First-principles data

Au3Sb4P8IF48 (P-1) / HSE06+D3 / calculated band gap 5.16 eV
Ce2ZrO6 (C2/c) / r2SCAN / calculated band gap 2.23 eV
Li2MgAl20 (#65) / r2SCAN / calculated band gap 0.00 eV
AuO2 (#136) / HSE06 / calculated band gap 0.00 eV
Li2MgGeSe4 (#31) / HSE06 / calculated band gap 2.85 eV
Ba2SbF (R-3m) / HSE06 / calculated band gap 1.47 eV
Sr2Ru3O8 (#12) / HSE06 / calculated band gap 1.96 eV
B5AsP4 (C2221) / r2SCAN+rVV10 / calculated band gap 1.29 eV
Y2HfO5 (#63) / HSE06 / calculated band gap 5.79 eV
Cs9PTe3 (#221), start: HSE06 / G0W0@HSE06 with spin-orbit coupling / calculated band gap 1.80 eV
CdS (#129) / HSE06 / calculated band gap 2.03 eV; vs experimental value: CdS (wurtzite, P63mc): band gap 2.41 eV (300 K)
BaSe3S4 (#143) / HSE06 / calculated band gap 2.04 eV
Ba2ZnTeF4 (#38) / r2SCAN / calculated band gap 2.81 eV
IrO2H (#166) / HSE06 / calculated band gap 3.22 eV
VRe5N3 (#186) / r2SCAN / calculated band gap 0.00 eV
MnSc5Nb6O24 (#2) / HSE06 / calculated band gap 3.10 eV
AlV2O4 (Fd-3m) / r2SCAN / calculated band gap 0.06 eV
NiB4 (#166) / r2SCAN / calculated band gap 0.00 eV
GeS2 (#122) / HSE06 / calculated band gap 3.79 eV; vs experimental value: GeS2 (phase not stated): band gap 3.4 eV
BaMgGeO4 (#173) / HSE06 / calculated band gap 5.46 eV
La2MgO2 (I4/mmm) / HSE06 / calculated band gap 0.00 eV
Zn3OH2(OH)2 (#44) / r2SCAN / calculated band gap 2.94 eV
Rb2GeBr4 (#62) / HSE06 / calculated band gap 4.27 eV
SrZnO2 (Pnma) / DD-r2SCANH with spin-orbit coupling / calculated band gap 5.02 eV; vs experimental value: SrZnO2 (Pnma): band gap 3.95 eV (nanostructure, optical absorption edge)